Calculated properties

crystal, space group, case, theory, remark, result, measured
CdZn3S2Se2, P3m1, -, DFT (PBEsol), doubtful, "average ε_∞ 6.803; mean phonon thermal conductivity κ_ph at a temperature of 300 K 8.776 W m⁻¹ K⁻¹; lattice contribution to the thermal conductivity normal to the c axis at room temperature 9.536 W m⁻¹ K⁻¹; c-axis component of the lattice thermal conductivity tensor at room temperature 7.257 W m⁻¹ K⁻¹; directionally averaged lattice thermal conductivity at room temperature without isotope scattering 9.076 W m⁻¹ K⁻¹; n_avg (long-wavelength limit, mean over directions) 2.608", -
ordered Hg0.5Mg0.5Se, #8, at a pressure of 4 GPa, DFT (r2SCAN), -, calculated minimum direct band gap 1.220 eV, -
ordered PdNi2Zn0.5Cd2.5, #139, at a pressure of 3 GPa, DFT (r2SCAN), -, softest optical mode frequency at q = 0 (negative if unstable) 77.14 1/cm, -
NaLiSeO4, #216, -, MN15-L, doubtful, directional harmonic mean hole mass ⟨1/m_h*⟩⁻¹ 2.303 m0, -
T′-La2CuO4, #139, -1% equibiaxial strain in (001), PET-OMAD-S (machine-learned potential), -, volume 14.1 Å³/atom, unstrained La2CuO4 (Cmce): volume = 13.58 Å³/atom (diffraction)
Al2RuPd, Fm-3m, -, PET-OMAD-S (machine-learned potential), -, volume 13.4 Å³/atom, -
LaCuSi, #194, at the lattice parameters of LaZnSi, PET-OMat-S (machine-learned potential), -, softest optical mode frequency at q = 0 (negative if unstable) 71.65 1/cm, -
LiCuAl2Se4, #82, -, DFT (PBEsol), -, volume 21.9 Å³/atom, -